## PdPtTe2 in P-3m1
MACE-MPA-0 (machine-learned potential) results
mean atomic volume: 22.5 A^3/atom

## Rb2Au2I5Cl in Cm, (100)-plane biaxial strain: -3%
PET-OMat-S (machine-learned potential) results
mean atomic volume: 40.9 A^3/atom

## Li2NbBiO6 in R-3, (0001)-plane biaxial strain: +0.75%
SevenNet-0 (machine-learned potential) results
mean atomic volume: 11.9 A^3/atom

## B2NSb in P-6m2
LDA results
mean atomic volume: 14.4 A^3/atom

## Pb7S4Se3 in R3m
PET-OMat-S (machine-learned potential) results
mean atomic volume: 28.3 A^3/atom

## LaAgOS in P4/nmm
PBEsol results
mean atomic volume: 18.0 A^3/atom
experiment: volume 18.74 Å³/atom (diffraction)

## FePtNi2 in R-3m
vdW-DF results
mean atomic volume: 13.2 A^3/atom

## Ga3NP2 in P3m1
r2SCAN+rVV10 results
mean atomic volume: 17.1 A^3/atom